Computed values

## Mg4Hg11CoS16 (I-42m)
r2SCAN+rVV10 results
net magnetic moment μ: 0.00 μ_B/atom

## LaCu5Ga7 (Imm2)
r2SCAN meta-GGA results
bulk modulus B: 104 GPa

## ordered BeSnAs0.5P1.5 (C2), (001) facet
r2SCAN+rVV10 results
E_surf: 1.17 J/m2

## La3SnO6 (R-3), Sb-on-Sn substitution (Sb_Sn)
r2SCAN, against HSE06's band edges results
defect donor level below the conduction band edge: 1.90 eV
acceptor level position above Ev: 1.41 eV
deepest defect energy level (above the VBM or below the CBM, whichever is closer): 1.41 eV

## Hf2Ni3Al5 (Fm-3m)
r2SCAN meta-GGA results
density: 7.58 g/cc
E_compound − E_competing phases: 177 meV/atom
cohesive energy per atom: 4.95 eV atom⁻¹
total density of states (TDOS) at EF: 0.65 per eV per atom

## Sc2Se3 (scandium(III) selenide) (Fddd)
HSE06 hybrid DFT results
computed direct band gap: 1.48 eV
computed Eg^SOC: 1.30 eV
lab value: band gap = 2.13 eV

## BeSnAsP (Cc), Na-on-Be substitution (Na_Be)
r2SCAN, against HSE06's band edges results
acceptor level position above Ev: 0.27 eV
deepest defect energy level (above the VBM or below the CBM, whichever is closer): 0.27 eV

## CuMgP2O7 (P-1)
r2SCAN+U+rVV10 results
computed direct band gap: 2.57 eV

## BaCuO2 (barium cuprate) (Cmcm)
r2SCAN meta-GGA results
net magnetic moment μ: 0.00 μ_B/atom

## Mn3CoSi4 (R3)
DFT (PBEsol) results
remark: 39% if the elements aren't told apart
Wulff area ratio A_{hkl}/A_total for the dominant form: 25 %

## ordered AgAlSe1.5S0.5 (C2), (110) facet
r2SCAN meta-GGA results
E_surf: 0.42 J/m2

## ThONH (P21/m)
HSE06 hybrid DFT results
computed direct band gap: 4.55 eV
computed Eg^SOC: 4.19 eV

## antifluorite Rb2Se (Fm-3m)
r2SCAN+rVV10 results
bulk modulus B: 16 GPa

## In2TiO5 (indium titanate) (Pnma)
HSE06 with spin-orbit coupling where it matters, at 300 K results
electron density-of-states effective mass (HSE06): 0.32 m0

## cubic nitrogen tetroxide
r2SCAN+rVV10 results
density: 2.09 g/cc
E_compound − E_competing phases: -66 meV/atom
cohesive energy per atom: 3.70 eV atom⁻¹
lab value: density = 1.979 g/cm³ (solid, 78 K)

## Y2Te4O11 (C2/c)
HSE06 hybrid DFT results
computed band-gap energy: 4.64 eV

## Mo3Mn3C (Fd-3m)
r2SCAN meta-GGA results
shear modulus: 125 GPa
modulus of elasticity in tension: 305 GPa

## NdBiAl2O6 (Imm2)
HSE06 hybrid DFT results
remark: 4f levels left out
computed band-gap energy: 4.26 eV

## BiZr4Te3 (Pmmn)
r2SCAN+rVV10 results
net magnetic moment μ: 0.00 μ_B/atom

## CaTm2Se4 (Pnma)
HSE06 hybrid DFT results
remark: 4f moments left out
net magnetic moment μ: 0.00 μ_B/atom

## AlAsTe (Pnma)
vdW-DF3-opt2 results
density: 4.64 g/cc
E_compound − E_competing phases: 63 meV/atom

## LaNi4Cu (P-6m2), (21-30) surface
r2SCAN meta-GGA results
E_surf: 1.83 J/m2

## zircon-type ZrSiO4
r2SCAN+rVV10 results
computed band-gap energy: 5.27 eV
lab value: band gap = 6.5 eV (body-centred tetragonal, approximate experimental value)

## rock-salt LuTe (Fm-3m)
r2SCAN+rVV10 results
computed band-gap energy: 0.00 eV

## Tb(SeO3)Cl (Pnma)
DD-RSH-CAM results
remark: 4f levels left out
computed electronic band gap from the dielectric-dependent range-separated hybrid DD-RSH-CAM: 7.78 eV

## Sr8Ga8O19 (Cm)
HSE06 hybrid DFT results
net magnetic moment μ: 0.00 μ_B/atom

## Hf3FeN (Cmcm), (130) facet
r2SCAN meta-GGA results
remark: on (130), with the saddle 0.70 eV below the gas
r²SCAN barrier height Eb for dissociative chemisorption of gaseous H2O: 0.00 eV

## TlCa7Ag16Se16 (P-3m1)
r2SCANh results
density: 6.19 g/cc
E_compound − E_competing phases: 14 meV/atom

## Ti4GaN2 (Cmcm), dilute Os solute
r2SCAN meta-GGA results
ΔH_sol(Os): 0.21 eV
enthalpy of solution of Os at saturation: 1.25 eV
volume change per Os solute atom: 0.9 Å3

## Zr6ON (R-3)
r2SCAN meta-GGA results
bulk modulus B: 139 GPa

## ordered CuGaTe1.5S0.5 (C2), neutral vacant Cu site (Va_Cu)
r2SCAN meta-GGA results
change in total supercell magnetisation on introducing a vacancy: 0.00 μ_B

## YAlSi (I41md), spin-paired calculation
r2SCAN+rVV10 results
mean atomic volume: 20.2 Å³ per atom
lab value: YAlSi (Cmcm): volume = 19.57 Å³/atom (diffraction)